DFT results

Pb$_{2}$FeNbO$_{6}$ in Fm-3m / r2SCAN (remark: not the ground state) / mean atomic volume: 12.8 Å^3/atom
PdAgSn6 in R-3 / HSE12 / mean atomic volume: 24.8 Å^3/atom
U$_{4}$Ir$_{4}$TlIn in P4/m, +2.25% biaxial strain in the (001) plane / PBEsol / mean atomic volume: 20.4 Å^3/atom
Li3LuAs2 in P-3m1 / SevenNet-l3i5 (machine-learned potential) / mean atomic volume: 17.1 Å^3/atom
CoNi$_{3}$ in P-6m2, +1.5% biaxial strain in the (0001) plane / r2SCAN / mean atomic volume: 10.8 Å^3/atom
Al3Ga4P6As in R3m / PBEsol / mean atomic volume: 20.6 Å^3/atom
Mn2Co3Sn in P-3m1 / PBEsol / mean atomic volume: 12.3 Å^3/atom
CdZn6Se7 in R3m, +0.75% biaxial strain in the (0001) plane / r2SCAN / mean atomic volume: 23.8 Å^3/atom
NbIr in P4/mmm / SCAN / mean atomic volume: 15.5 Å^3/atom; vs experiment: volume 15.65 Å³/atom (diffraction)
Mg$_{4}$Sc$_{5}$Ni in P4/mmm / vdW-DF-C09 / mean atomic volume: 21.2 Å^3/atom
CsBe$_{4}$As$_{3}$ in P4/mmm, +3% uniaxial strain along [001] / r2SCAN / mean atomic volume: 19.3 Å^3/atom
Ga3AlNSb3 in R3m / LAK / mean atomic volume: 26.2 Å^3/atom
Hf3Nb3Pt2 in Pmm2, -1.5% uniaxial strain along [010] / r2SCAN / mean atomic volume: 18.1 Å^3/atom
tetrafluoromethane phase II, at 2 GPa / PET-OMAD-S+D3(BJ) (machine-learned potential) / mean atomic volume: 11.3 Å^3/atom; vs experiment: CF4 (C2/c) at ambient pressure: volume 13.32 Å³/atom (diffraction)
Y$_{4}$SnPTe$_{2}$ in Imma / r2SCAN+rVV10 / mean atomic volume: 27.8 Å^3/atom
NbGeC$_{2}$ in P3m1, -2% biaxial strain in the (0001) plane / PBEsol / mean atomic volume: 12.6 Å^3/atom
wurtzite-stannite MgCu$_{2}$SiS$_{4}$, +0.75% biaxial strain in the (100) plane / r2SCAN / mean atomic volume: 18.7 Å^3/atom; vs experiment: unstrained MgCu2SiS4 (Pmn21): volume 18.83 Å³/atom (293 K, diffraction)
AgCdPS4 in I-4 / HSE06 / mean atomic volume: 24.8 Å^3/atom
Ti4InGaC2 in R-3m / PBEsol / mean atomic volume: 14.0 Å^3/atom
YAu$_{2}$SnAl in P4/nmm / MS-B86bl / mean atomic volume: 21.2 Å^3/atom
Ru$_{9}$O$_{10}$ in P-1 / r2SCAN / mean atomic volume: 11.0 Å^3/atom
AgInSe$_{2}$ (silver indium diselenide) in Amm2 / PBEsol / mean atomic volume: 27.5 Å^3/atom; vs experiment: AgInSe2 (I-42d): volume 27.27 Å³/atom (diffraction)
Ag$_{2}$BiSbS$_{2}$Cl$_{4}$ in Amm2 / r2SCAN+D3(BJ) / mean atomic volume: 23.5 Å^3/atom
KInBiH in P3m1 / PBEsol / mean atomic volume: 28.2 Å^3/atom
La$_{2}$Zr$_{2}$O$_{7}$ (lanthanum zirconate) in C2/m, -1.5% biaxial strain in the (001) plane / r2SCAN / mean atomic volume: 18.0 Å^3/atom; vs experiment: unstrained La2Zr2O7 (Fd-3m): volume 14.35 Å³/atom (diffraction)
RbZn4P3 in R-3m / MACE-MPA-0 (machine-learned potential) / mean atomic volume: 21.4 Å^3/atom; vs experiment: RbZn4P3 (P4/mmm): volume 20.74 Å³/atom (200 K, diffraction)
VSTe in I212121 / LDA / mean atomic volume: 23.6 Å^3/atom
zinc metasilicate ilmenite, -1% biaxial strain in the (10-10) plane / PET-MAD-S 1.6 (machine-learned potential) / mean atomic volume: 8.8 Å^3/atom; vs experiment: unstrained ZnSiO3 (C2/c): volume 11.05 Å³/atom (diffraction)
β-acetonitrile (C2H3N) in Cmc21, at 6 GPa / SevenNet-0+D3(BJ) (machine-learned potential) / mean atomic volume: 7.4 Å^3/atom; vs experiment: C2H3N (Cmc21) at ambient pressure: volume 10.74 Å³/atom (206 K, diffraction)
alpha-CV$_{2}$, +2% uniaxial strain along [100] / GFN1-xTB (tight binding) / mean atomic volume: 11.2 Å^3/atom; vs experiment: unstrained CV2 (Pbcn): volume 10.99 Å³/atom (diffraction)
Ag$_{8}$In$_{3}$Sn in R3m, +2% uniaxial strain along [0001] / PBEsol / mean atomic volume: 19.6 Å^3/atom
ScCsSe2O8 in P-3m1 / MS2 / mean atomic volume: 19.1 Å^3/atom